According to r2SCAN meta-GGA, the As<sub>Cu</sub> defect in L12 Cu<sub>3</sub>Pd (1 in every 24 substituted) has a cell parameter a of 3.684 Å, an average distance from the dopant site to its 12 nearest neighbors of 2.637 Å and a relative change in volume per atom of 0.963 %. At the GGA-PBEsol level, aluminum tetraoxycarbide (Al<sub>4</sub>CO<sub>4</sub>) [#36] shows a cell parameter a of 5.760 Å, a lattice parameter b of 8.551 Å and a cell length c of 9.120 Å. In the lab, it shows a = 5.76, b = 8.537, c = 9.121 Å (diffraction, on the paper's own axes). According to r2SCAN meta-GGA, GaCd<sub>2</sub>CuS<sub>4</sub> [#8] has a cell parameter a of 14.67 Å, a lattice parameter b of 3.923 Å and a cell length c of 6.802 Å. According to r2SCAN meta-GGA, the Si<sub>Ge</sub> defect in HfGe [#225] (1 in every 16 substituted) has a cell parameter a of 5.413 Å, an average distance from the dopant site to its 6 nearest neighbors of 2.689 Å and a relative change in volume per atom of -0.227 %.